compound, space group, method, atomic volume [Å^3/atom], lab value
B4 Ga1 Ta3, "P-6m2, no. 187", DFT-r2SCAN, 11.1, -
Ba1 Cs1 H3, "P4/mbm, no. 127", r2SCAN+rVV10, 26.8, -
S4 Si1 Sr2, "P21, no. 4", DFT-r2SCAN, 24.8, -
Na1 O3 Te1, "R3, no. 146", DFT-r2SCAN, 12.6, -
AgOsO3, Fd-3m, DFT-PBEsol, 12.9, -
K3Lu(BO3)2, P-3m1, DFT-r2SCAN, 14.6, -
Fe1 H6 K3 Li1, "R-3m, no. 166", DFT-r2SCAN, 15.5, -
I1 K1 O3, "P1, no. 1", DFT-r2SCAN, 17.9, I1 K1 O3 (Pm-3m): volume 17.85 Å³/atom (diffraction)
IrO2, P42/mnm, DFT-r2SCAN, 10.6, volume 10.68 Å³/atom (diffraction)
S7 Sb2 Zn4, "Cm, no. 8", r2SCAN+rVV10, 22.9, -
CaMgGe, Pnma, r2SCAN+rVV10, 22.9, -
N1 O1 P1, "Ima2, no. 46", DFT-HSE06, 13.4, -
Zn(OH)Br, P21, r2SCAN+rVV10, 17.0, -
Ag2 As1 Cu1 S4, "I-4, no. 82", DFT-r2SCAN, 21.0, -
ThSiS, I4/mmm, DFT-r2SCAN, 21.9, -
In1 O4 Sb1, "I41md, no. 109", r2SCAN+rVV10, 12.2, -
Ca1 O6 V2, "C2/m, no. 12", DFT-r2SCAN, 14.2, -
Cu1 Mo1 O6 V1, "Cm, no. 8", r2SCAN+rVV10, 11.2, -
Mo1 Nb1 Ti6, "R-3m, no. 166", DFT-r2SCAN, 17.0, -
Ba2AsCl, P63/mmc, r2SCAN+rVV10, 36.4, -
NaGe3TaO9, P-6c2, r2SCAN+rVV10, 14.6, -
Br1 F2 Rb3, "Immm, no. 71", DFT-r2SCAN, 29.5, -
F6 Rb2 Ti1, "P-3m1, no. 164", DFT-r2SCAN, 16.0, -
K11Na10Cl21, Imm2, r2SCAN+rVV10, 26.4, -